Calculated properties

HSEsol gives CaVSe3 (space group Pnma, no. 62) a cell volume per atom of 21.1 Å^3/atom.
PBEsol predicts that Cu2STe (space group R3m, no. 160) has a cell volume per atom of 20.0 Å^3/atom.
LDA predicts that Pd3NiAu2 (space group P4/mmm, no. 123) (ISPIN = 1) has a calculated bandgap of 0.00 eV.
LDA predicts that Sn2SiGe5C2 (space group Cm) (+2% biaxial strain in the (001) plane) has an electronic density of states near the Fermi level (within about 0.2 eV) of 0.077 states/eV per atom.
r2SCAN predicts that CrTi2NbN4 (space group I-4m2, no. 119) has a formation energy of -1.47 eV/atom.
GAM predicts that wurtzite cadmium selenide (+6.75% [11-20]/[0001] shear strain) has a strain energy of 5.544 meV/atom and a shear stress of 0.824 GPa.
rVV10 predicts that Fe2Te (space group Cmcm, no. 63) has a cell volume per atom of 18.1 Å^3/atom.
PET-MAD-S 1.6 (machine-learned potential) gives RbCuF6 (space group R-3m, no. 166) a minimum optical phonon frequency ω_min at the Γ point (imaginary modes negative) of -74.16 cm-1.
PET-OMat-S (machine-learned potential) predicts that SrMg2Ag4 (space group I4/mmm, no. 139) (+1% uniaxial deformation along [110]) has a strain energy of 0.392 meV/atom and a σ (uniaxial, tension positive) of 0.578 GPa.
B3PW91 gives Sb2STe2 (space group P2/m, no. 10) (+1% uniaxial deformation along [010]) a calculated bandgap of 0.84 eV.
HSE06 predicts that Ag2HfTeO6 (space group Fm-3m, no. 225) has a m_e* of 0.32 mₑ.
MACE-MPA-0 (machine-learned potential) gives Sr3GeS (space group Pm-3m, no. 221) (remark: without LO-TO splitting) a highest-frequency Γ mode without LO–TO splitting of 256 cm-1.
HSE06 gives CaIrAl4Si2 (space group P4/mmm) (+1.2% shear strain between [100] and [001]) an electronic density of states near the Fermi level (within about 0.2 eV) of 0.140 states/eV per atom.
rVV10 predicts that C6H16O14 (space group P-1) (-0.5% biaxial strain in the (001) plane) has a cell volume per atom of 7.3 Å^3/atom. Measurements on unstrained C6H16O14 (P-1) find a volume of 7.50 Å³/atom (295 K, diffraction).
vdW-DF3-opt1 gives Nb2Cr3N5 (space group P-6m2) an electronic density of states near the Fermi level (within about 0.2 eV) of 0.683 states/eV per atom.
PBEsol gives MnCo4Te6 (space group R-3, no. 148) ((0001) in-plane biaxial strain of -2%) (remark: not the ground state) a cell volume per atom of 18.3 Å^3/atom.
WC predicts that Lu3InC (space group Pm-3m, no. 221) has an electronic density of states near the Fermi level (within about 0.2 eV) of 0.133 states/eV per atom.
SevenNet-l3i5 (machine-learned potential) predicts that Fe2Pd3Ni3 (space group Pmmm, no. 47) has a shear modulus (VRH average) of 57.39 GPa, a Hill-averaged Young's modulus of 154.7 GPa, a Hill-averaged Poisson ratio of 0.348, a speed of sound (longitudinal, polycrystalline) of 5.037 km/s, a transverse sound velocity v_t of the polycrystalline aggregate of 2.432 km/s and an elastic-constant Debye temperature T_D of 346.3 K.
r2SCAN gives paramelaconite (Cu4O3) a power reflection coefficient at 589 nm of 28.73 %, an index of refraction at 589 nm of 2.852, a k at 589 nm of 1.082, an index of refraction at 193 nm of 1.258 and a k at 193 nm of 1.464.
HSE06 predicts that HfTaSi4C6 (space group Cm, no. 8) (remark: doubtful: it includes the strain energy of another functional's geometry) has a formation energy of -0.03 eV/atom.
optB88-vdW gives TiPtSe4 (space group P-3m1) (on the lattice of TiPtS4) an electronic density of states near the Fermi level (within about 0.4 eV) of 0.306 states/eV per atom.
MACE-MPA-0 (machine-learned potential) gives Lu2NiAl4Si2 (space group I4/mmm) a shear modulus (VRH average) of 60.14 GPa, a Hill-averaged Young's modulus of 150.1 GPa, a second-order elastic constant C11 of 167.5 GPa, a second-order elastic constant C12 of 60.52 GPa, a second-order elastic constant C13 of 62.08 GPa and a second-order elastic constant C33 of 190.5 GPa.
B3PW91 gives Ba3As2P (space group P-62m, no. 189) a calculated minimum direct energy gap of 1.605 eV.
r2SCAN gives bismuth antimonate (BiSbO4) (space group Cmmm, no. 65) a m_h* (harmonic average over directions) of 0.698 mₑ and a median energy of optical excitations of 6.524 eV.